Simulation summary

Task: estimate the HISS result for ReIr3 (P63/mmc).
Answer: calculated E_gap 0.00 eV

Q: What does GAM give for Ge₂H₄O₂SSe (#7) (at 1 GPa)?
A: The electron effective mass is 0.69 m_0.

Q: What does DFT (PBEsol) give for Rh₂Ni₃ (#71) (+1.5% biaxial strain in the (001) plane, other dimensions held) (remark: doubtful: the average over energy may be far from the value at the Fermi level itself, and can even change the other way)?
A: The N(E) within ~0.2 eV of EF is 1.926 states/eV per atom.

Task: estimate the SevenNet-0 (machine-learned potential) result for Mg₃Hg₄Se₇ (#160) (R3m order with 29% unlike pairs).
Answer: enthalpy of formation -0.64 eV atom⁻¹

Q: What does DFT (PBEsol) give for scheelite-type BaWO₄ (#88) (-2.25% biaxial strain in the (001) plane)?
A: The atomic volume is 16.2 Å³ per atom.

Q: What does DFT (LDA) give for C₂Cl₂FNS (#19) (+2.4% biaxial strain in the (001) plane) (remark: doubtful: the differences between the cells may be largely numerical noise or rounding)?
A: The electron effective mass is 3.28 m_0.

Experimentally, unstrained USb2 (P4/nmm) has a = 4.272, c = 8.741 Å (diffraction). Experimentally, unstrained USb2 (tetragonal, P4/nmm) has a density of 10.04 g/cm³.
Task: estimate the DFT (PBEsol) result for USb₂ (#129) (+0.5% uniaxial strain along [110]).
Answer: cell length a 4.263 angstrom, c-axis length 8.499 angstrom, crystallographic density Dx 10.35 g/cc, average nearest-neighbor distance 3.047 angstrom, minimum first-shell distance around U 3.068 angstrom and first-shell U bond distance (max.) 3.210 angstrom

Task: estimate the MACE-MPA-0 (machine-learned potential) result for TaMnIr6 (P4/mmm).
Answer: bulk modulus 331 GPa

Q: What does r2SCANh give for CsRbPdSe₂ (#12) (C2/m order with 36% unlike pairs)?
A: The calculated E_gap is 1.79 eV.

Task: estimate the PET-OMAD-S (machine-learned potential) result for Li₂Sn₃GeTe₆ (#12).
Answer: arithmetic mean of the Voigt and Reuss shear moduli 24.84 GPa, isotropic Young's modulus in the Voigt–Reuss–Hill (VRH) scheme 62.49 GPa, Poisson's ratio (Hill) 0.258, isotropic aggregate VP 3.495 km/s, polycrystalline shear wave velocity 1.996 km/s and Debye temperature (elastic) 220.6 K

Q: What does mTASK give for Hf₃TiFe₈ (#160) (+1.5% biaxial strain in the (10-10) plane) (remark: doubtful)?
A: The N(E) within ~0.4 eV of EF is 0.463 states/eV per atom, the spin polarization around the Fermi energy is -6.38 % and the maximum local spin moment is 2.557 Bohr magnetons.

Q: What does r2SCAN+D3(BJ) give for PtZr₂S₃Se₃ (#146)?
A: The hole eff. mass (directional harmonic avg.) is 0.469 m_0 and the median photon energy of the optical transitions is 3.111 eV.

Task: estimate the DFT (PBEsol) result for Zr3Pd5 (P4/mmm) (on the lattice of Ti3Pd5).
Answer: calculated E_gap 0.00 eV

Task: estimate the DFT (r2SCAN) result for MnCrIr₂ (#10).
Answer: R(589 nm) 67.69 %, refractive index at 589 nm 5.690, extinction coefficient κ (λ = 589 nm) 5.069, refractive index at 193 nm 0.986 and extinction coefficient κ (λ = 193 nm) 2.727

Q: What does hybrid DFT (HSE06) give for Hf₃ZrSe₇Te (#156)?
A: The calculated E_gap is 0.00 eV.

Q: What does PET-OMAD-S+D3(BJ) (machine-learned potential) give for H3Se2 (P1)?
A: The atomic volume is 14.2 Å³ per atom.

Q: What does DFT (PBEsol) give for La2Zn5Sn3 (P-4m2)?
A: The atomic volume is 22.0 Å³ per atom.

Q: What does hybrid DFT (HSE06) give for AuPbBi (#156) (+2% biaxial strain in the (0001) plane)?
A: The N(E) within ~0.2 eV of EF is 0.323 states/eV per atom and the mean Fermi velocity ⟨vF⟩ is 8.966 10⁵ m/s.

Task: estimate the PET-OMat-S+D3(BJ) (machine-learned potential) result for Ga₄AlPN₆ (#146).
Answer: enthalpy of formation -0.57 eV atom⁻¹

Task: estimate the hybrid DFT (HSE06) result for Zr₄Pt₂NiPd (#1) (P1 order with 67% unlike pairs).
Answer: calculated E_gap 0.00 eV

Task: estimate the DFT (r2SCAN) result for CoCu₆Al₇ (#10) (+0.75% biaxial strain in the (001) plane).
Answer: atomic volume 12.7 Å³ per atom

Task: estimate the MS-B86bl result for Co2BiCu2In (P3m1) (remark: doubtful: it includes the strain energy of another functional's geometry).
Answer: enthalpy of formation 0.31 eV atom⁻¹

Task: estimate the DFT (r2SCAN) result for Ru₃CuAl₂ (#156).
Answer: enthalpy of formation -0.13 eV atom⁻¹

Q: What does PET-MAD-S 1.6 (machine-learned potential) give for Ta₃VC₂P₂ (#164)?
A: The bulk modulus is 211 GPa.

In the lab, ZrSiO4 (zircon, I41/amd) at ambient pressure shows a refractive index of 1.95 (average).
Q: What does DD-r2SCANH give for reidite (ZrSiO4) (I41/a) (at 4 GPa)?
A: The strong-absorption edge at α = 10 × 10⁴ cm⁻¹ is 7.121 eV, the R(589 nm) is 9.832 %, the refractive index at 589 nm is 1.914, the extinction coefficient κ (λ = 589 nm) is 0.000, the refractive index at 193 nm is 2.210 and the extinction coefficient κ (λ = 193 nm) is 0.000.

Q: What does DFT (LDA) give for C10H6Cl2N2S2 (P-1) (at 3 GPa)?
A: The hole eff. mass (directional harmonic avg.) is 4.427 m_0.

Task: estimate the BEEF-vdW result for HfZrCu₂Ga₂ (#187) (+0.5% uniaxial strain along [0001]).
Answer: calculated E_gap 0.00 eV

Q: What does WC give for Y₂BiTe (#123)?
A: The calculated E_gap is 0.00 eV.

Task: estimate the N12 result for a sheet of NpSO₅.
Answer: maximum local spin moment 1.111 Bohr magnetons

Task: estimate the PBEsol+SOC result for MoCo₄Ga₃ (#123).
Answer: N(E) within ~0.2 eV of EF 0.635 states/eV per atom

Q: What does PBEsol+SOC give for inverse Heusler Mn₂CoGe (+3.6% uniaxial strain along [110]) (remark: doubtful)?
A: The N(E) within ~0.2 eV of EF is 0.801 states/eV per atom, the maximum local spin moment is 2.661 Bohr magnetons and the largest single-atom μ_orb (magnitude) is 0.031 Bohr magnetons.

Task: estimate the SevenNet-0 (machine-learned potential) result for CrFe₄Rh (#216) (+0.75% biaxial strain in the (001) plane).
Answer: strain energy per atom 0.949 meV atom⁻¹ and direction-averaged in-plane stress σip (positive for tension) 1.767 GPa